[DFT-PBEsol] ZrTi5N6 (space group C2/m): shortest distance between two atoms = 2.047 Å
[HSE06@PBE] tin tetrafluoride (space group I4/mmm), 2D form, thickness 1 layer: calculated smallest direct gap = 6.792 eV
[DFT-PBEsol] (001) B1 rubidium fluoride surface, 14.0 Å thick: calculated band gap = 5.03 eV [experimental value: bulk RbF (Fm-3m): band gap 10.3 eV]
[DFT-PBEsol] ordered Mg0.25Cd0.5Zn0.25O (space group R3m), neutral Cd on the Zn site (CdZn), 32 atoms per supercell: mean outward shift of the defect site's first shell of neighbours = 0.170 Å, largest shift of a host atom = 0.244 Å
[DFT-PBE] (0001) beta-silicon nitride surface (space group P63/m), 4.4 Å thick: ionization potential = 5.66 eV
[revPBE] Al3Ru2Ni (space group P-3m1) (remark: doubtful: it includes the strain energy of another functional's geometry): energy of mixing from RuAl and NiAl in the Pm-3m structure = -58.80 meV/atom
[PET-OMAD-S+D3(BJ) (machine-learned potential)] wurtzite InAs (space group P63mc), (10-10) surface, 7.4 Å film: surface energy = 0.70 J/m2 [experimental value: InAs (F-43m): surface energy 0.43 J/m² (single crystal, (110) face, indentation)]
[PBE+D3(BJ)] C15b SnCu4Mg, neutral N in an interstitial position (N_i), 24 atoms per supercell: density of states within about 0.4 eV of the Fermi level = 0.240 states/eV per atom
[DFT (LDA)] (11-20) AlZr2C MAX phase surface (space group P63/mmc), 4.9 Å thick: work function = 3.75 eV
[RPBE] SnHfS2Se2 (space group Pm), 2D form, thickness 1 layer (remark: doubtful): work function = 5.72 eV
[DFT-PBEsol] (11-20) ordered Sn0.8Ge0.2Se0.2Te0.8 surface (space group R3m), 4.3 Å thick: calculated smallest direct gap = 0.726 eV
[WC] BaSr3 (space group Fm-3m): density of states within about 0.4 eV of the Fermi level = 1.421 states/eV per atom
[PBE+D3(BJ)] ordered HfSe0.75Te1.25 (space group P3m1): density of states within about 0.4 eV of the Fermi level = 0.242 states/eV per atom
[DFT-PBEsol] ordered Ge0.5Si0.5O2 (space group P21/c): mean distance from Ge to its 6 nearest neighbours = 1.883 Å
[DFT (r2SCAN)] Cr2FeAuTe6 (space group R3), neutral vacant Cr site (VCr) (7-fold site), pure-element reservoirs, 30-atom supercell (remark: doubtful: it includes the strain energy of another functional's geometry): formation energy = 1.30 eV
[MACE-MPA-0 (machine-learned potential)] (010) tungsten diphosphide surface (space group Cmc21), 11.1 Å thick: surface energy = 1.21 J/m2
[DFT-PBEsol] (001) alpha-cesium perrhenate surface, 14.7 Å thick: electron affinity = 3.22 eV
[optB88-vdW] Zr3CP (space group R3c): volume = 18.0 Å³/atom
[DFT (LDA)] TiPbBr6 (space group R3), 2D form, 2 monolayers (remark: doubtful): electron affinity = 5.51 eV
[r2SCAN+D3(BJ)] Hf2Sn2S3Te4Se (space group Pm): density = 6.259 g/cm³, mean distance to the nearest neighbour = 2.660 Å, lattice constant a = 6.846 Å, lattice constant b = 3.791 Å, lattice constant c = 13.09 Å, β of the conventional cell = 90.80 °
[PBE+D3] SnSSe (space group Pm), 2D form, thickness 1 layer: hole mass (harmonic mean over directions) = 0.363 m_e
[vdW-DF-cx] (010) titanium orthosilicate surface (space group Cmmm), 6.3 Å thick: ionization potential = 7.77 eV
[DFT-PBEsol] (100) indium bismuthide surface (space group P4/nmm), 7.5 Å thick (remark: doubtful: it includes the strain energy of another functional's geometry): surface energy = 0.50 J/m2
[SevenNet-0 (machine-learned potential)] ordered Hf0.75Zr0.25N (space group Pm-3m): formation energy = -1.77 eV/atom